DFT results

compound  space group  system  method  remark  computed energy band gap [eV]  experiment
ZrO2  Pbcn, No. 60  -  PBE0@PBE  -  6.55  ZrO2 (phase not stated): band gap = 5.8 eV (indirect)
Pt3CdSe4  -  nanosheet, on the lattice of Pt3GeSe4  GFN1-xTB (tight binding)  doubtful: the gap is so narrow that the bands may be crossed or inverted  0.04  -
Hf2GeSiO8  I-4, No. 82  -  HSE06@PBE  -  6.37  -
BaCu2SnSe4  Ama2, No. 40  -3% biaxial strain in the (001) plane  HSEsol  -  1.33  unstrained BaCu2SnSe4 (Ama2): band gap = 1.72 eV (powder)